[DFT-PBEsol] Al2NP (#156), (10-10) biaxial strain, ε = +2.4%: c-axis length = 5.916 Å, crystal density = 2.668 g/cm3, mean nearest-neighbour distance = 2.036 Å, shortest bond length from N to its first coordination sphere = 1.922 Å, first-shell N bond distance (max.) = 2.086 Å, strain perpendicular to the (10-10) plane = -1.723 %
[MACE-MPA-0+D3(BJ) (machine-learned potential)] Bi2Te3 (R-3m), +2.4% biaxial strain in the (0001) plane (remark: without LO-TO splitting): highest-frequency Γ mode without LO–TO splitting = 149 cm⁻¹ [expt.: unstrained Bi2Te3 (tetradymite, R-3m): highest zone-centre phonon = 134 cm⁻¹ (Raman spectroscopy)]